Calculated properties

| formula | symmetry | system | experiment | theory | remark | result |
|---|---|---|---|---|---|---|
| AgV4Te8 | F-43m, cubic | (001)-oriented surface, slab thickness = 10.9 Å | - | HSE06 hybrid DFT | - | DOS within ~0.2 eV of E_F 0.192 states/eV per atom; spin polarization near the Fermi level -63.75 %; highest spin moment of any atom 2.116 μ_B |
| SnHf2SSe5 | P3m1, trigonal | Zr substitutional on Sn, substitution level 1/4 | - | r2SCAN+rVV10 | doubtful: it includes the strain energy of another functional's geometry | ΔE_sub -2.75 eV |
| GaInNAs | R3m, rhombohedral | (11-20)-oriented surface, slab thickness = 5.6 Å | - | HSE06 hybrid DFT | doubtful: it includes the strain energy of another functional's geometry | γ_surf 0.42 J m-2 |
| RuMoNb3 | Cmcm, orthorhombic | - | - | DFT (PBEsol) | - | E_f -0.21 eV atom⁻¹ |
| AlAuTe2 | I-42d, tetragonal | - | - | DFT (PBEsol) | - | bulk modulus B_0 57 GPa |
| Au3AgCa2Ge2S8 | P2, monoclinic | - | - | DFT (PBEsol) | - | electron effective mass 0.32 m₀ |
| In3CdZn2P3Se3 | Cm, monoclinic | - | - | PET-MAD-S 1.6 (machine-learned potential) | - | G_VRH 26.43 GPa; VRH Young's modulus 69.06 GPa; highest phonon frequency at q = 0 for the cell used in the calculation 349.8 cm-1; ΔE_mix vs. R3m CdInPSe and R3m ZnInPSe -1.96 meV/atom; Poisson's ratio from the Hill-averaged bulk and shear moduli 0.306; aggregate compressional wave velocity V_P 4.340 km s⁻¹ |
| CaZn2AlSi | Imm2 | (010) surface, 12.3 Å film | - | r2SCAN meta-GGA | - | average nearest-neighbour interatomic distance 2.601 Å; geometric slab thickness excluding atomic radii 10.51 Å; minimum nearest-neighbour distance 2.404 Å |
| VRb2F2Br4 | I4/mmm, tetragonal | (101)-oriented surface, slab thickness = 11.6 Å | - | r2SCAN meta-GGA | - | calculated band gap 1.12 eV |
| chalcopyrite GaCuSe2 | - | Mo substitutional on Ga, Mo doping level: 25% | - | r2SCAN meta-GGA | - | total spin moment m_s of the cell 1.009 μ_B; highest spin moment of any atom 0.859 μ_B |
| Zn2HgPbTe4 | Pmm2, orthorhombic | - | - | CAM-B3LYP | - | calculated max. energy gap near E_F 3.559 eV; calculated electronic gap between occupied and empty levels 3.559 eV |
| TiSc4O4Se4 | C2/m, monoclinic | (100)-oriented surface, slab thickness = 19.7 Å | - | HSE06 hybrid DFT | doubtful | calculated min. direct gap 0.263 eV |
| CaMnC2O6 | R-3 | La substituting for Ca, 1 in 4 | - | DFT (PBEsol) | - | total spin moment m_s of the cell 19 μ_B; highest spin moment of any atom 4.358 μ_B |
| Ni2Co2Ru3 | R-3m, rhombohedral | - | - | r2SCAN meta-GGA | - | a 2.604 Å; c-axis lattice parameter 43.86 Å; crystallographic density D_x 10.42 g cm⁻³; average nearest-neighbour interatomic distance 2.553 Å; minimum nearest-neighbour distance 2.472 Å |
| Al5Ni2Nb | I4/mmm, tetragonal | (100)-oriented surface, slab thickness = 3.9 Å | - | r2SCAN meta-GGA | - | E_vac − E_F 4.47 eV |
| Cu2Sr2SbAs | Imma, orthorhombic | - | - | mBEEF | doubtful: it includes the strain energy of another functional's geometry | E_f -0.72 eV atom⁻¹ |
| SrP2 | P2_1/c, monoclinic | - | smallest direct gap = 1.5 eV (UV-vis spectroscopy) | HSE06 hybrid DFT | - | calculated min. direct gap 1.510 eV |
| Ca4PbTe5 | I4/mmm | (100) surface, 9.0 Å film | - | HSE06 hybrid DFT | - | E_vac − E_VBM 4.99 eV |
| Y2Ga3Al3 | Pmmm | neutral Ga-on-Y antisite, 32-atom cell, from the pure elements | - | HSE06 hybrid DFT | doubtful: it includes the strain energy of another functional's geometry | E_f 3.13 eV |
| Al3RuNb2 | P6_3/mmc, hexagonal | (10-10)-oriented surface, slab thickness = 13.4 Å | - | r2SCAN+SOC | - | DOS within ~0.2 eV of E_F 0.627 states/eV per atom |
| Ba3Se2Po | P-3m1, trigonal | (11-20)-oriented surface, slab thickness = 9.5 Å | - | HSE06 hybrid DFT | - | E_vac − E_CBM 1.91 eV |
| Rh2Ni3 | Immm | (001) surface, 6.4 Å film | - | DFT (PBEsol) | - | net magnetic moment μ 0.56 μB per atom |
| La6Sb3As2Te | C2/m, monoclinic | - | - | DFT (PBEsol) | - | DOS within ~0.4 eV of E_F 0.264 states/eV per atom |
| GaNb2C MAX phase | - | Al substitutional on Ga, substitution level 1/8 | - | r2SCAN+D3(BJ) | - | DOS within ~0.4 eV of E_F 0.372 states/eV per atom |